First-principles data

| Compound | Space group | Case | Theory | Remark | Result | experimental value |
|---|---|---|---|---|---|---|
| TiNb3C2P2(11-20) slab | P3m1 | 8.1 Å film | HSE | - | average DOS within approximately ±0.2 eV of the Fermi level 0.376 states/eV per atom | - |
| Si-III | - | Be_Si, 1 in 64 | DFT-LDA | doubtful: it includes the strain energy of another functional's geometry | substitution energy E_sub 1.03 eV | - |
| Ag4TeO4S | P213 | P substituting for S, 1 in 4 | HSE | doubtful: the cell isn't fully relaxed | computed maximum gap around the Fermi energy 1.323 eV; computed highest occupied to lowest unoccupied eigenvalue gap 0.000 eV | - |
| V3TeSe | Cmcm | - | DFT-LDA | - | average DOS within approximately ±0.4 eV of the Fermi level 0.798 states/eV per atom | - |
| FeCo3 | P-3m1 | - | HSE | - | average DOS within approximately ±0.2 eV of the Fermi level 0.299 states/eV per atom; electron spin polarization in an energy window around EF -36.70 %; largest atomic spin magnetic moment 2.955 μ_B | - |
| PdPt11Te6 | Cm | middle pair | optB88-vdW | - | average DOS within approximately ±0.4 eV of the Fermi level 0.465 states/eV per atom | - |
| 2H epsilon-GaSe | - | - | optB86b-vdW | - | computed maximum gap around the Fermi energy 0.868 eV; computed highest occupied to lowest unoccupied eigenvalue gap 0.868 eV | band gap 1.94 eV (band-edge photoluminescence peak) |
| FrMnSb | P4/nmm | V_Mn (q = 0), 24-atom cell | r²SCAN | - | average outward displacement of the defect's nearest neighbors -0.072 angstrom; maximum change in position of a host atom 0.171 angstrom | - |